Simulation summary

compound; symmetry; method; volume [Å³/atom]; measured
Lu2GaAlO6; C2/m; PBE+D3; 11; -
TaO2 (tantalum(IV) oxide); No. 141; PBEsol; 12; TaO2 (I41/a): volume 11.31 Å³/atom (diffraction)
IrCu; No. 187; PBEsol; 13; -
ordered SnSe0.75S0.25; No. 221; PET-MAD-S 1.6 (machine-learned potential); 27; -
ordered Al0.75Ga0.25P0.5As0.5; No. 6; MACE-MPA-0 (machine-learned potential); 22; -
Cd2HgS3; No. 36; PBEsol; 25; -
Ti3CrMo2N6; No. 174; PBEsol; 10; -
Sc2AsPO8; I-4m2; PBEsol; 11; -
YAl5N6; C2/m; MACE-MPA-0 (machine-learned potential); 10; -
TiSnSi2O8; No. 156; SevenNet-l3i5 (machine-learned potential); 22; -
Pb4SnSe5; No. 166; SevenNet-l3i5 (machine-learned potential); 30; -
ordered Cd0.5Zn0.5Se0.5Te0.5; No. 160; PBEsol; 28; -
NiAg3Al6; No. 164; MACE-MPA-0 (machine-learned potential); 17; -
SrBr2 (strontium dibromide); No. 62; PET-OMat-S (machine-learned potential); 36; volume 37.65 Å³/atom (diffraction)
tetragonal BaNi2As2; -; PET-OMat-S (machine-learned potential); 20; -
hcp elemental iron; No. 194; LDA; 10; Fe (Im-3m): volume 11.64 Å³/atom (10 K, diffraction)
B20 cobalt monosilicide; No. 198; PBEsol; 11; -
Ta2V; No. 69; MACE-MPA-0 (machine-learned potential); 17; -
SnGe2W3O15; Cm; PBEsol; 12; -
Mg3AsSb; Pmm2; PET-MAD-S 1.6 (machine-learned potential); 26; -
Sc3InGa2Al2O12; No. 146; PBE; 11; -
Mg6Sb3As; Cm; r2SCAN; 25; -
B1 calcium monosulfide; -; r2SCAN; 23; volume 23.03 Å³/atom (diffraction)
scheelite-type lead tungsten oxide; No. 88; LAK; 15; volume 15.04 Å³/atom (290 K, diffraction)
YRu3Si2; No. 191; PBEsol; 16; -
La2Zn6SnGe2; Amm2; vdW-DF2; 23; -
ordered Cd0.5Hg0.5S0.5Te0.5; No. 156; Stillinger-Weber (force field); 29; -
LiNbO3 (lithium metaniobate); No. 99; PBE; 13; LiNbO3 (R3c): volume 10.62 Å³/atom (293 K, diffraction)
marcasite-type ruthenium diarsenide; No. 58; PBEsol; 17; volume 16.61 Å³/atom (diffraction)
ordered Mg0.25Zn0.75Ge0.5Si0.5N2; No. 1; PET-OMat-S (machine-learned potential); 11; -
InSc2N3; No. 71; PBEsol; 12; -
ordered PtGe0.5Si0.5; No. 11; PBEsol; 16; -